{"compound": "KNdO2", "space_group": "R-3m", "method": "r2SCAN meta-GGA", "mean atomic volume [Å³/atom]": 17.7}
{"compound": "N3 Sc2 Zr1", "space_group": "Immm, orthorhombic", "system": "pair: Sc Zr", "method": "a learned potential", "minimum ΔE_swap for one atom pair (MLIP energies and geometries, no DFT relaxation) [eV]": 0.01, "MLIP energy of the most stable alternative ordering relative to the crystal (smallest cells, or any cell if clearly below the crystal, relaxed with the MLIP but not DFT) [meV atom⁻¹]": -6}
{"compound": "As8 Ga9 N1", "space_group": "P1, triclinic", "method": "r2SCAN meta-GGA", "modulus of rigidity (G) [GPa]": 50, "E-modulus [GPa]": 124}
{"compound": "Ag4 Ga8 Sr1", "space_group": "I4/mmm, tetragonal", "method": "r2SCAN meta-GGA", "remark": "−0.32 eV on another face", "r²SCAN adsorption energy of H [eV]": -0.091}
{"compound": "CsGaSe3", "space_group": "P21/c", "method": "HSE06 hybrid DFT", "calculated band gap Eg [eV]": 2.73, "measured": "optical gap 2.17 eV (at an unstated temperature, by diffuse reflectance, on a powder)"}
{"compound": "La8 N14 O1 Si5", "space_group": "P-1, triclinic", "method": "r2SCAN meta-GGA", "mass density [g/cm³]": 5.95, "energy relative to competing phases [meV atom⁻¹]": -5, "E_coh [eV/atom]": 6.16}
{"compound": "C4 Co1 Sc3", "space_group": "Immm, orthorhombic", "method": "r2SCAN meta-GGA", "modulus of rigidity (G) [GPa]": 132, "E-modulus [GPa]": 318}
{"compound": "Fe4Co8Ga3Si", "space_group": "Pm-3m", "method": "r2SCAN meta-GGA", "modulus of rigidity (G) [GPa]": 112, "E-modulus [GPa]": 287}